Simulation summary

According to r2SCAN+rVV10, Rb2UO4 in I4/mmm has an E_form of -2.87 eV/atom. In the lab, it shows a formation enthalpy of -1923 kJ/mol (298.15 K, solution calorimetry).